Calculated properties

HSE06 with spin-orbit coupling where it matters, at 300 K gives AgZn₂GaSe₄ (silver zinc gallium selenide) (space group I4̄2m) a m*_DOS,h (HSE06) of 0.80 m0.
DFT (r2SCAN) predicts that CuMn₂O₄ (copper manganese oxide) (space group Imma) has a maximum local moment m_max of 3.32 Bohr magnetons, a saturation magnetization of 0.49 T and a magnetic energy difference ΔE = E_other − EFM (lowest-energy other order) of -13 meV per magnetic atom.
r2SCAN+D4 predicts that Sb₂S₃ (space group R3̄m) has a B0 of 34 GPa. In experiments on Sb2S3 (Pnma), the bulk modulus is 26.9 GPa.
hybrid DFT (HSE06) predicts that KV₃O₇ (potassium vanadium oxide) (space group C2/m) has a calculated direct band gap of 1.91 eV.
r2SCAN+U predicts that A-site-ordered perovskite LaCu₃Cr₄O₁₂ has a maximum local moment m_max of 2.24 Bohr magnetons, a saturation magnetization of 0.00 T and a magnetic energy difference ΔE = E_other − EFM (lowest-energy other order) of -111 meV per magnetic atom. As measured, it has an ordered moment of 1.6 μB (for Cr, 5 K, neutron powder diffraction).
DFT (r2SCAN) gives the (112) surface plane of Sr₂Pd₃As₃ (strontium palladium arsenide) (space group Immm) a surface formation energy of 0.84 J m⁻².
r2SCAN+rVV10 predicts that the (100) surface plane of zircon-type ZrSiO₄ has an ionisation energy of 7.75 eV.
DFT (r2SCAN) predicts that the (101̄1) surface plane of Zr-Ir-Al compound Zr₂IrAl₃ (space group R3̄m) has a surface formation energy of 1.91 J m⁻².
DD-RSH-CAM with spin-orbit coupling gives Zn₃V₂O₈ (zinc vanadium oxide) (space group Cmce) a calculated band gap of 5.76 eV. As measured, Zn3V2O8 (Cmce) has a band gap of 2.96 eV (powder, UV-vis absorption edge with integrating sphere).
r2SCAN+rVV10 predicts that RuTe₇Se₃₂ (space group P1) has a formation energy of 0.09 eV per atom.
DFT (r2SCAN) gives the Co-Rh compound Co₄Rh (space group P2₁/m) a magnetic moment per atom of 1.64 μB per atom.
DFT (r2SCAN) predicts that LaPd6As4 (space group P-6m2) has a magnetic moment per atom of 0.00 μB per atom.
HSE06+D3 predicts that the Sr-Ca-Sn compound SrCaSn (space group Pnma) has a volume of 33.0 Å³/atom. In the lab, SrCaSn (Pnma) shows a volume of 35.12 Å³/atom (diffraction).
the RPA on formation and cohesion (on r2SCAN's orbitals) gives Co3InSn2 (space group P6/mmm) (remark: from ferromagnetic hcp Co, fcc In and white Sn) a ΔEf^RPA of -0.02 eV per atom.
DFT (r2SCAN) predicts that RuSeS (space group P2₁3) has a volume of 16.3 Å³/atom.
HSEsol predicts that CuTaO₃ (copper tantalum oxide) (space group C2/m) has a calculated direct band gap of 3.00 eV, a calculated band gap with SOC of 2.91 eV, a theoretical density of 7.10 g/cm³ and an E_compound − E_competing phases of 30 meV per atom. When CuTaO3 (R-3c) is measured, the band gap is 2.23 eV (powder, diffuse reflectance).
r2SCAN+rVV10 predicts that In2Se2S (space group I41md) has a magnetic moment per atom of 0.00 μB per atom.
DFT (r2SCAN) predicts that the (101̄0) surface plane of Na-Ag-In compound Na₂Ag₄In₃ (space group P3̄m1) has a work function of 3.51 eV.
DFT (r2SCAN) predicts that a dilute Ag solute in Ti₄AlC₃ (titanium aluminum carbide) (space group P6₃/mmc) has an Ag solution energy E_sol of 0.95 eV, a dissolution energy of silver at saturation of 0.95 eV and a lattice volume change per dissolved silver atom of 1.8 Å³.
hybrid DFT (HSE06) predicts that low-temperature monoclinic BaBiO3 (space group P21/c) has a formation energy of -1.78 eV per atom.
r2SCAN+rVV10 gives rutile-type ZrO₂ (space group P4₂/mnm) a formation energy of -3.74 eV per atom. Experiment gives ZrO2 (monoclinic, P21/c) a formation enthalpy of -1101 kJ/mol, or -3.804 eV/atom.
G0W0@HSE06 predicts that Hg₂CdSe₃ (mercury cadmium selenide) (space group Cc) (start: HSE06) has a lowest direct QP gap from one-shot GW starting from HSE06 of 0.47 eV and a minimum direct gap minus fundamental gap (G0W0 on HSE06) of 0.00 eV.
r2SCAN+rVV10 gives Pb2AsTe4 (space group C2/m) a formation energy of -0.13 eV per atom.
an optimally tuned hybrid (PBE-based, with a spin-orbit correction) gives AuScW₂O₈ (gold scandium tungsten oxide) (space group P2/c) a calculated Eg^dir − Eg (optimally tuned hybrid) of 0.27 eV.